DFT results

At the AM05 level, wolframite-type ScNbO4 [P2/c] shows a volume of 11.7 Å³ per atom.
At the HSE level, tetragonal CaLaPrZn [I4/mmm] shows a volume of 33.9 Å³ per atom.
At the HSE level, tetragonal Mo2Ge [P4/nmm] shows a volume of 15.4 Å³ per atom.
At the WC level, monoclinic ordered Zr0.25Ti0.75Si [Cm] shows a volume of 15.4 Å³ per atom.
At the HSE03 level, tetragonal BaNa2Y [P4/mmm] (remark: doubtful: it relaxed to a cell whose proportions differ from the given one's by over 8%) shows a volume of 41.4 Å³ per atom.
According to LDA, rhombohedral GaTe [R3m] has a volume of 29.1 Å³ per atom. Measurements on GaTe (C2/m) find a volume of 29.94 Å³/atom (diffraction).
According to PET-MAD-S 1.6+D3(BJ) (machine-learned potential), rhombohedral ScZn3GaO6 [R3m] has a volume of 11.4 Å³ per atom.
At the GGA-PBEsol level, KLaTi2O6 [C2/m] (+2% uniaxial strain along [010]) shows a volume of 16.8 Å³ per atom.
According to HISS, orthorhombic Ca2Ga3 [Immm] has a volume of 23.3 Å³ per atom.
At the PET-OMAD-S (machine-learned potential) level, tetragonal Mg2YSi2 [P4/mmm] (-0.8% biaxial strain in the (001) plane) shows a volume of 19.4 Å³ per atom.
At the PET-MAD-S 1.6 (machine-learned potential) level, orthorhombic Sn2Pb2SSe2Te [Pmm2] shows a volume of 30.2 Å³ per atom.
According to PET-OMAD-S (machine-learned potential), rhombohedral ZnHgTi2O6 [R3] (+2.4% uniaxial strain along [0001]) has a volume of 11.2 Å³ per atom.
At the HISS level, Y2GeS [R-3m] shows a volume of 23.6 Å³ per atom.
According to MACE-MPA-0 (machine-learned potential), orthorhombic Ge2N2O [Cmc21] (+2% uniaxial strain along [010]) has a volume of 14.3 Å³ per atom. Measurements on unstrained Ge2N2O (Cmc21) find a volume of 13.68 Å³/atom (diffraction).
At the r²SCAN+rVV10 level, hexagonal LaTlSSe [P-6m2] shows a volume of 30.2 Å³ per atom.
At the r²SCAN level, VPdPt2 [P4/mmm] shows a volume of 14.7 Å³ per atom.